{"compound": "kotulskite (PdTe)", "space_group": "P63/mmc", "system": "-1.2% biaxial strain in the (10-10) plane", "measured": "unstrained PdTe (NiAs-type hexagonal, P63/mmc): resistivity = 61.7 μΩ cm (single crystal, 300 K, four-probe resistivity)", "method": "r²SCAN", "room-temperature resistivity [uOhm cm]": 27.2}
{"compound": "TaS", "space_group": "P-6m2", "method": "r²SCAN", "electronic density of states near the Fermi level (within about 0.2 eV) [states/eV per atom]": 0.576, "mean Fermi speed [10⁵ m/s]": 6.647, "shear modulus (VRH average) [GPa]": 101.7, "Hill-averaged Young's modulus [GPa]": 262.6, "elastic stiffness constant C11 [GPa]": 316.6, "elastic stiffness constant C12 [GPa]": 137.5}